DFT results

CoCuP [F4̄3m, no. 216] by HSE06 (remark: doubtful: it includes the strain energy of another functional's geometry) → ΔHf 0.1 eV per atom
CoMgMnPt [P4̄3m, no. 215] by HSE06 → net magnetic moment μ 1.3 Bohr magnetons per atom
CdNi₃ [I4/mmm, no. 139] by r²SCAN → C12 148.1 GPa, C13 142.7 GPa, C33 209.9 GPa, C44 75.27 GPa, maximum spin magnetic moment on a single atom 0.675 μ_B, isotropic Poisson ratio (VRH) 0.354
C₄CoHgN₄Se₄ [I4̄, no. 82], biaxial ε∥ = +0.8%, (001) plane by HISS → net magnetic moment μ 0.2 Bohr magnetons per atom
HgV [P2₁/m, no. 11], using the VAu cell parameters by PBEsol → spin polarization near the Fermi level -2.75 %, maximum spin magnetic moment on a single atom 0.077 μ_B
CsRbCu6Se4 [Cm] by SevenNet-l3i5 (machine-learned potential) (remark: without LO-TO splitting) → maximum zone-center phonon frequency (no LO-TO splitting) 197 1/cm
AgAuNiSb [P3m1, no. 156] by PBEsol → ΔHf 0.2 eV per atom
Al₂Co₃Mn [P4/mmm, no. 123] by SevenNet-l3i5 (machine-learned potential) → G_VRH 70.22 GPa, VRH-averaged elastic modulus E 190.4 GPa, C11 273.4 GPa, C12 224.4 GPa, C13 174.0 GPa, C33 294.1 GPa
Sb3Te4 [R-3m], on the lattice of Sb3Se4 by HSE06+D3(BJ) → theoretical band gap Eg 0.0 eV
Co₅Ir₂Ni₃ [P3m1, no. 156] by vdW-DF-cx → theoretical band gap Eg 0.0 eV
Ga4SnSb2Te [Fmm2] by MACE-MPA-0 (machine-learned potential) → volume 30 Å3/atom
SrWO₄ (strontium tungsten oxide) [P2/c, no. 13], under uniaxial strain of +1.5% in the [001] direction by PBEsol → harmonic mean of the directional hole effective masses 1.841 m_0, strain energy 1.214 meV/atom, uniaxial stress (+ tensile, − compressive) 2.044 GPa
Hf2N2Se [P63/mmc] by r²SCAN → CBM effective mass 0.42 m_0
CuMgRuZn [Pmmm, no. 47] by LAK → DOS within ~0.2 eV of EF 0.400 states/eV per atom, mean Fermi velocity ⟨vF⟩ 4.675 10⁵ m/s
manganese aluminium boride MAB phase, biaxial ε∥ = +2.4%, (001) plane by r²SCAN → DOS within ~0.2 eV of EF 0.367 states/eV per atom, spin polarization near the Fermi level 33.27 %, maximum spin magnetic moment on a single atom 0.615 μ_B, strain energy 17.37 meV/atom, ⟨σ∥⟩ (tension positive) 11.99 GPa [measured: unstrained Mn2AlB2 (Cmmm): ordered moment 0.71 μB (for Mn, 1.6 K, neutron powder diffraction)]
AuNi₂Ti₂ [P4/mbm, no. 127] by SevenNet-l3i5 (machine-learned potential) → frequency of the lowest Γ-point optical mode (negative values denote imaginary frequencies) 43.57 1/cm